Calculated properties

Calculations on GaAlP2 (#156) (-1% (0001) biaxial strain) with DFT-PBE yield a strain perpendicular to the (0001) plane of 0.440 %.
With r²SCAN+rVV10, we obtain for rhombohedral graphite (carbon) (#166) an atomic volume of 8.7 Å³/atom. Experiment gives C (R-3m) a volume of 8.74 Å³/atom (diffraction).
Calculations on Ru2B3C (#31) with PET-OMat-S (machine-learned potential) yield an atomic volume of 8.8 Å³/atom.
Calculations on Co2GeSi (#4) (-1% [010] uniaxial strain) with DFT-PBE yield a distance from Si to its farthest first-shell neighbor of 2.850 angstrom and a strain averaged over the two transverse directions of 0.312 %.
Calculations on TiW (P3m1) with DFT (r2SCAN) yield a formation energy from the elements of 0.30 eV/atom.
With MACE-MPA-0 (machine-learned potential), we obtain for Zr2HfCN2 (#164) (remark: without LO-TO splitting) a highest Γ-point phonon frequency of 519 cm^-1.
Calculations on PbSnSi6 (#160) (lattice fixed to that of SnGeSi6) with PET-MAD-S 1.6 (machine-learned potential) yield a C44 of 30.66 GPa, a Poisson's ratio (Hill) of 0.335, a longitudinal wave speed cL in a polycrystal of 5.552 km s⁻¹, an aggregate shear-wave velocity VS of 2.764 km s⁻¹ and a Debye characteristic temperature from elastic data of 329.1 K.
Calculations on TiBNP (#187) with DFT (LDA) yield a formation energy from the elements of -0.71 eV/atom.
With PBE+D3(BJ), we obtain for cubic mercuric fluoride an atomic volume of 14.7 Å³/atom. Experimentally, HgF2 (Fm-3m) has a volume of 14.17 Å³/atom (diffraction).
Calculations on NiO (F-43m) (on the lattice of ZnO) with DFT (r2SCAN) yield a theoretical bandgap energy of 0.00 eV. Experiment gives unstrained NiO (rocksalt (cubic), Fm-3m) a band gap of 4.3 eV.
Calculations on niobium phosphide (#187) with RPBE yield a N(E) within ~0.2 eV of EF of 0.251 states/eV per atom and an average electron speed at the Fermi level of 3.174 10⁵ m/s.
With GLLB-SC, we obtain for BaSrTi2O6 (P4/mmm) (-1% biaxial strain in the (110) plane) (remark: doubtful) a harmonic mean of the directional hole effective masses of 1.463 m_0.